Calculated properties

compound & space group & system & functional & result & experiment \\
\hline
Sr$_{2}$OTe & P4/nmm & - & HSE & computed min. direct gap 2.80 eV & - \\
ZnWO4 & P2/c & - & r²SCAN & B$_{0}$ 161 GPa & bulk modulus = 145 GPa (wolframite) \\
C54 titanium disilicide & Fddd & - & r²SCAN & B$_{0}$ 149 GPa & bulk modulus = 148.9 GPa (single crystal, Hill average of Nakamura's measured elastic constants) \\
SbAsSe$_{3}$ & Pnma & - & diffusion Monte Carlo on cohesion (with LDA's fixed nodes) & DMC atomization energy per atom 2.76 eV atom⁻¹ & - \\
Fe3C-type Pt$_{3}$Si & - & - & r²SCAN & volume per atom 15 Å^3/atom & - \\
RbAlSiO$_{4}$ & Pna2$_{1}$ & - & HSE & computed min. direct gap 6.25 eV; computed band gap including spin-orbit coupling 6.25 eV & - \\
CaNi$_{2}$GeAs(103) surface & I4mm & no spin & r²SCAN & E$_{surf}$ 0.9 J m⁻² & - \\
AcAgBi$_{2}$(103) surface & P4/nmm & - & r2SCAN+rVV10 & work function φ 3.9 eV & - \\